Calculated properties

Q: What does r2SCAN meta-GGA give for intermetallic Nb3W5 (space group Im-3m)?
A: The mean atomic volume is 16.6 A^3/atom.

Experiment gives InSe (layered, R3m) an electron affinity of 4.45 eV (few layers).
Q: What does rSCAN give for a nanosheet of epsilon-InSe (3-layer slab)?
A: The electron affinity is 4.61 eV.

Task: estimate the DFT-LDA result for the (100) surface of Ga3P2As (space group I-4m2) (3.9 Å film).
Answer: electron affinity 3.85 eV

Task: estimate the DFT-LDA result for CuAu-type In0.5Ga0.5P.
Answer: bulk modulus K 79 GPa

Experimentally, MgSiO3 (enstatite, Pbca) has a band gap of 8.8 eV (300 K, normal-incidence specular reflectance).
Q: What does HSEsol give for MgSiO3 (space group C2/m)?
A: The computed widest band gap in the vicinity of the Fermi level is 6.428 eV and the computed occupied-unoccupied gap is 6.428 eV.

Task: estimate the DFT (PBEsol) result for a (100) slab of rutile GeO2 (8.9 Å thin film).
Answer: average nearest-neighbour interatomic distance 1.855 Å, distance between the top and bottom atomic planes of the slab 8.593 Å and smallest interatomic separation 1.823 Å

Task: estimate the DFT-LDA result for a neutral Ti_Mo center in titanium molybdenum nitride TiMoN2 (space group P63/mmc) (32-atom supercell).
Answer: N(E) within ~0.4 eV of EF 0.550 states/eV per atom

Task: estimate the PBE+D3(BJ) result for a sheet of Ga2TeSe (space group R3m) (2 layers) (remark: doubtful).
Answer: valence band maximum below the vacuum level 5.49 eV

Task: estimate the PBE+D3(BJ) result for a Zn_Ga center (site 4 of 4) in ordered GaSe0.75S0.25 (space group P3m1) ((0001)-oriented, in-plane biaxial strain of +2%, 1 of 16 sites doped).
Answer: lattice parameter a 3.813 Å, lattice constant c 15.26 Å, ⟨d⟩ from the doped site to its 4 NNs 2.443 Å and volume change per atom -1.852 %

Q: What does HSE06@PBE give for the (110) surface of In2Si2O7 (space group C2/m) (10.5 Å film)?
A: The computed lowest direct band-gap energy E_dir is 4.104 eV.

Q: What does PET-OMAD-S (machine-learned potential) give for Pb3S2Se (space group I4/mmm)?
A: The min. optical phonon freq. at Γ (imag. as negative) is 25.31 cm-1.

Q: What does PBE+rVV10L give for a nanosheet of ordered SnS0.5Se0.5 (space group P21/m) (1-layer-thick film)?
A: The valence band maximum below the vacuum level is 4.36 eV.

Q: What does AM05 give for a (010) slab of intermetallic AuCuIn8 (space group C222) (6.1 Å thin film) (remark: doubtful: it includes the strain energy of another functional's geometry)?
A: The specific surface energy is 0.48 J m-2.

Task: estimate the SevenNet-l3i5 (machine-learned potential) result for Hf3CN2 (space group Immm).
Answer: bulk modulus K 240 GPa

Q: What does DFT-LDA give for SrCaGaTaO6 (space group I-4) (remark: doubtful: the cell and its end members may not have kept one structure)?
A: The enthalpy of mixing ΔH_mix from the I4/m end members Sr2GaTaO6 and Ca2GaTaO6 is 4.180 meV atom⁻¹.

Q: What does PET-OMat-S (machine-learned potential) give for a Zn_Co center (7-fold site) in cobalt sulfide Co9S8 (space group I4/mmm) (site fraction 1/18)?
A: The substitution energy is 0.73 eV.